PBEsol run on GaScAl2O6 (R3), +2% biaxial strain in the (0001) plane finished: volume per atom = 10 Å³/atom
MACE-MPA-0 (machine-learned potential) run on ordered Ta0.5Nb0.5N (P321) finished: volume per atom = 11 Å³/atom
PET-OMat-S (machine-learned potential) run on In3GaAl2Sb6 (P3m1), -0.5% equibiaxial strain in (11-20) finished: volume per atom = 33 Å³/atom
PBEsol run on Na2La2Si3O10 (I4/mmm), -0.8% equibiaxial strain in (001) finished: volume per atom = 11 Å³/atom
LDA run on cubic SrTiO3 (Pm-3m), +1% biaxial strain in the (001) plane finished: volume per atom = 12 Å³/atom [observed: unstrained SrTiO3 (Pm-3m): volume 11.91 Å³/atom (diffraction)]
MACE-MPA-0 (machine-learned potential) run on Li2TaVO6 (R3) finished: volume per atom = 10 Å³/atom
LDA run on ordered Ga0.75Al0.25P (P3m1), [0001] axis strained uniaxially by -1% finished: volume per atom = 20 Å³/atom
r²SCAN run on LiBaTiNbO6 (F-43m) finished: volume per atom = 12 Å³/atom
PBEsol run on MnPt (platinum manganese) (P4/mmm) (remark: doubtful: the run may have ended in a false, metastable or unconverged electronic or spin state) finished: volume per atom = 14 Å³/atom [observed: volume 14.66 Å³/atom (diffraction)]
EAM (force field) run on Al (aluminium) finished: volume per atom = 17 Å³/atom [observed: volume 16.60 Å³/atom (diffraction)]
LDA run on Sr3W2O9 (R-3c) finished: volume per atom = 13 Å³/atom
MACE-MPA-0+D3(BJ) (machine-learned potential) run on cubic caesium silver indium chloride, [111] axis strained uniaxially by -2% finished: volume per atom = 29 Å³/atom [observed: unstrained Cs2AgInCl6 (Fm-3m): volume 28.68 Å³/atom (213 K, diffraction)]
SevenNet-0 (machine-learned potential) run on L12 TiZn3 (Pm-3m) finished: volume per atom = 15 Å³/atom [observed: volume 15.20 Å³/atom (diffraction)]
PBEsol run on Ba2HfTe4 (I4/mmm), +1.6% equibiaxial strain in (001) finished: volume per atom = 38 Å³/atom
SevenNet-0 (machine-learned potential) run on Ge5Si (Imm2), -0.5% biaxial strain in the (001) plane finished: volume per atom = 23 Å³/atom
PBEsol run on W7Mo (P-4m2), +1% uniaxial strain along [110] finished: volume per atom = 16 Å³/atom